First-principles data

According to HSE06 + spin-orbit coupling, electron carriers in CuInTeS in I2₁2₁2₁ has a thermoelectric power at 300 K and a carrier density of 1e+18 cm⁻³ of -217 μV K⁻¹, a thermoelectric power at 300 K and a carrier density of 1e+19 cm⁻³ of -77 μV K⁻¹ and a thermoelectric power at 300 K and a carrier density of 1e+20 cm⁻³ of -25 μV K⁻¹.
At the r2SCAN+U level, CaZnNiF6 in P42nm (at 300 K) shows a lattice contribution to the thermal conductivity parallel to a of 3.7 W/m·K, a b-axis lattice thermal conductivity of 3.7 W/m·K and a lattice thermal conductivity along [001] of 4.7 W/m·K.
According to r2SCAN, palladium diselenide in Pa3̄ has a vibrational free energy at 50 K of 24 meV/atom, a vibrational free energy at 100 K of 18 meV/atom, a vibrational free energy at 200 K of -5 meV/atom, a vibrational free energy at 298 K of -40 meV/atom, a vibrational free energy at 600 K of -192 meV/atom and a vibrational free energy at 1000 K of -453 meV/atom.
According to r2SCAN + spin-orbit coupling, La₂BiInO₇ in Imma has an undoped a-axis Seebeck coefficient at 900 K of -266 μV K⁻¹, an intrinsic Sbb(900 K) of -649 μV K⁻¹ and an undoped thermopower at 900 K with ∇T along c of -673 μV K⁻¹.
According to r2SCAN, BaGeB₂Se₆ in P1 has a maximum longitudinal piezoelectric stress coefficient of 0.74 C/m2, a piezoelectric coefficient d33 maximized over crystal orientation of 17.5 pC/N, a maximum shear piezoelectric response d_shear of 34.7 pC/N, a magnitude of the piezoelectric charge constant under hydrostatic pressure of 8.1 pC/N, a largest longitudinal piezoelectric voltage constant of 163 mV m/N and a max. thickness-mode k² of 6.1 %.
At the r2SCAN level, alpha-copper(II) iodate (300 K) shows a median mean free path of heat carriers of 15 nm, a median group speed of heat-conducting phonon modes of 2.1 km s⁻¹ and a τ_median of heat-conducting phonons of 7.2 ps.
At the r2SCAN + spin-orbit coupling level, SiP in R-3m (remark: The undoped crystal's own electrons and holes change the coefficient by 10 μV/K or more up to 10¹⁸ per cm³ at 600 K and up to 10¹⁹ at 900 K, and the second set's often at heavier doping and lower temperature too. Those values hang on the gap, and on giving electrons and holes the same relaxation time. r2SCAN usually makes a gap too narrow. HSE06 gives these bands a gap of 1.09 eV) shows an undoped a-axis Seebeck coefficient at 600 K of -526 μV K⁻¹, an undoped a-axis Seebeck coefficient at 900 K of -417 μV K⁻¹, an undoped thermopower at 600 K with ∇T along c of 344 μV K⁻¹ and an undoped thermopower at 900 K with ∇T along c of 258 μV K⁻¹.
According to r2SCAN, D0a NbNi₃ has an unscreened plasma frequency of 3.5 eV, a Fermi-surface rms of the electron group velocity of 0.29 ×10⁶ m/s, a D(EF) including both spins of 0.65 per eV per atom, an electron–phonon mass-enhancement parameter λ of 0.29, an electron–phonon transport coupling constant λtr of 0.28 and a median phonon energy weighted by α_tr²F(ω)/ω of 22 meV.
According to r2SCAN, yttrium indium oxide in P6₃/mmc has a volume per atom of 14 Å³ per atom. When YInO3 (P63cm) is measured, the volume is 13.86 Å³/atom (diffraction).
According to r2SCAN + spin-orbit coupling, mobile holes (h⁺) in PrCoAl₄ in Pmma (remark: The undoped crystal's own electrons and holes change the coefficient by 10 μV/K or more up to 10²¹ per cm³ at 300 K, up to 10²¹ at 600 K and up to 10²¹ at 900 K, and the second set's often at heavier doping and lower temperature too. Those values, of which some even have their sign reversed, hang on the overlap, and on giving electrons and holes the same relaxation time. In the DFT code and without spin-orbit coupling, HSE06 gives these bands no gap) has a maximum S²σ/τ at 300 K of 0.43 ×10¹⁰ W/(m K² s), a maximum S²σ/τ at 600 K of 1.3 ×10¹⁰ W/(m K² s) and a maximum S²σ/τ at 900 K of 2.4 ×10¹⁰ W/(m K² s).
According to r2SCAN+rVV10, ScSiSe₃ in R3̄ has a mean on-site force constant Φii of Sc of 119 N/m, a mean on-site force constant Φii of Si of 266 N/m and a mean on-site force constant Φii of Se of 123 N/m.
According to r2SCAN and r2SCAN+rVV10, CuAu-I ordered InGaAs₂ in P4̄m2 has a highest polar longitudinal optical phonon frequency of 265 cm^-1. As measured, Ga0.5In0.5As (alloy, F-43m) has a zone-centre LO phonon of 28.9 meV (film, 300 K, InAs-like mode, infrared reflection).